Computed values

With DFT-r2SCAN, we obtain for RhNb [Pmma, No. 51] (-1% strain applied along the [010] axis) a D(E) averaged from about 0.2 eV below to about 0.2 eV above EF of 0.921 states/eV per atom, an avg. Fermi velocity vF of 4.297 10⁵ m/s, a ΔE vs. the undeformed cell of 1.611 meV per atom and a longitudinal stress in uniaxial tension (+) or compression (−) of -3.406 GPa.
With DFT-PBE, we obtain for PbEuS2 [R-3m, No. 166] (under biaxial strain of -1.5% in the (0001) plane) an out-of-plane strain ε⊥ for the (0001) orientation of 1.426 %.
Calculations on NbTa2N3 [P-6m2, No. 187] with DFT-PBE yield an E_f of -0.97 eV per atom.
Calculations on WZrGeSi3 [Amm2, No. 38] with DFT-PBE yield a D(E) averaged from about 0.2 eV below to about 0.2 eV above EF of 0.353 states/eV per atom.
With DFT-PBE, we obtain for rock-salt cadmium telluride a V/N of 28.8 Å³/atom. Experimentally, CdTe (F-43m) has a volume of 34.01 Å³/atom (diffraction).
With LAK, we obtain for ordered Sc0.75In0.25N [P4/mmm, No. 123] a calculated smallest valence-to-conduction band gap at the same k-point of 0.926 eV.
With DFT (LDA), we obtain for Ti2NbN3 [Cmcm] a D(E) averaged from about 0.4 eV below to about 0.4 eV above EF of 0.405 states/eV per atom.
Calculations on Ta5HfC6 [P-3m1, No. 164] (+2.4% strain applied along the [0001] axis) with WC yield a D(E) averaged from about 0.4 eV below to about 0.4 eV above EF of 0.300 states/eV per atom.
Calculations on GaIn5N6 [P3m1, No. 156] (-2% strain applied along the [11-20] axis) with DFT-PBEsol yield a V/N of 14.7 Å³/atom.
With WC, we obtain for B2 AuMn [Pm-3m, No. 221] (+3% (111) biaxial strain, out-of-plane dimension fixed) a calculated bandgap of 0.00 eV. Experimentally, unstrained AuMn (phase not stated) has a band gap of 0 eV (metallic, no gap).
Calculations on GaInS3 [R3c, No. 161] (+3% (0001) biaxial strain, out-of-plane dimension fixed) with DFT-PBEsol yield a lowest optical-branch frequency at the BZ center (negative for an imaginary mode) of 59.07 cm⁻¹.
With rigid-ion Morse (force field), we obtain for Sn2Zn4SiGeO12 [R3, No. 146] (pressure: 10 GPa) a V/N of 9.6 Å³/atom.
Calculations on Hg2LiNaTe2 [P-3m1, No. 164] with PET-OMat-S (machine-learned potential) yield a lowest optical-branch frequency at the BZ center (negative for an imaginary mode) of -82.59 cm⁻¹.
Calculations on AlBSb2 [Amm2, No. 38] with rVV10 yield a mass density of 4.647 g/cc, an average nearest-neighbor distance ⟨dNN⟩ of 2.413 angstrom, a length of lattice vector a of 5.974 angstrom, a b-axis lattice constant of 3.811 angstrom, a c of 26.48 angstrom and a first-shell ⟨d⟩ at the Sb site of 2.378 angstrom.
Calculations on Al4C2Ge [R3m, No. 160] with rev-vdW-DF2 yield a length of lattice vector a of 3.221 angstrom, a c of 34.21 angstrom, a mass density of 3.315 g/cc and an average nearest-neighbor distance ⟨dNN⟩ of 2.134 angstrom.
Calculations on FeTa2C2 [P4/mbm, No. 127] with DFT-PBE yield a length of lattice vector a of 5.975 angstrom and a c of 3.048 angstrom.
Calculations on SnZrSrBaO6 [F-43m, No. 216] with HSE06@PBE yield a calculated bandgap of 6.15 eV.
With PET-OMAD-S (machine-learned potential), we obtain for Mg2SiO4 [I4/mmm] a V/N of 9.2 Å³/atom. Experimentally, Mg2SiO4 (Pnma) has a volume of 10.37 Å³/atom (diffraction).
Calculations on ordered Sn0.5Si0.5C [P-4m2, No. 115] (under biaxial strain of +3% in the (110) plane) with DFT-PBE yield a V/N of 13.7 Å³/atom.
With DFT-PBEsol, we obtain for monoclinic GaInO3 [C2/m, No. 12] an average electron effective mass of 0.21 m0.
Calculations on ordered CdTe0.75Se0.25 [P-43m, No. 215] (under biaxial strain of -1.5% in the (111) plane) with PET-OMAD-S (machine-learned potential) yield a lowest optical-branch frequency at the BZ center (negative for an imaginary mode) of 29.18 cm⁻¹.
With PET-MAD-S 1.6+D3(BJ) (machine-learned potential), we obtain for Zn2Hg2Se3Te [Pm] a V/N of 26.9 Å³/atom.
Calculations on Ag2CoAl [P3m1] (at 2.5 GPa) with DFT-r2SCAN yield a length of lattice vector a of 2.803 angstrom, a c of 8.663 angstrom, a mass density of 8.496 g/cc, an average nearest-neighbor distance ⟨dNN⟩ of 2.583 angstrom and a mean bond length between the Co site and its 12 nearest neighbours of 2.688 angstrom.
With DFT-PBEsol, we obtain for NiCo2Cu [P-6m2, No. 187] a V/N of 10.6 Å³/atom.
With DFT-r2SCAN, we obtain for GeSi11 [C2, No. 5] (+0.75% [100]/[010] shear strain) a calculated bandgap of 0.74 eV.
Calculations on NbW2TaSi5 [Cm] with DFT-PBE yield a D(E) averaged from about 0.2 eV below to about 0.2 eV above EF of 0.389 states/eV per atom.
With rigid-ion Morse (force field), we obtain for ordered Ge0.25Si0.75O2 [P312, No. 149] (P312 ordered phase, 38% dissimilar pairs) a V/N of 17.6 Å³/atom.
Calculations on AgAu2N [P4/mmm] (+0.5% biaxial strain in the (001) plane) with DFT-PBE (remark: doubtful: it includes the strain energy of another functional's geometry) yield a ΔE vs. the undeformed cell of -4.399 meV per atom.
With DFT-PBE, we obtain for YLuO3 [P3m1, No. 156] (pressure: 10 GPa) an average electron effective mass of 0.82 m0.
With DFT-PBEsol, we obtain for WNb [Pm-3m, No. 221] an E_f of -0.04 eV per atom.
Calculations on Ge2N2O [Cc, No. 9] (+1% strain applied along the [010] axis) with WC yield an average electron effective mass of 0.33 m0.
With DFT-PBE, we obtain for TaNbP2 [R-3m] a mass density of 8.569 g/cc, an average nearest-neighbor distance ⟨dNN⟩ of 2.530 angstrom, a length of lattice vector a of 3.580 angstrom, a c of 17.59 angstrom and a mean bond length between the P site and its 6 nearest neighbours of 2.534 angstrom.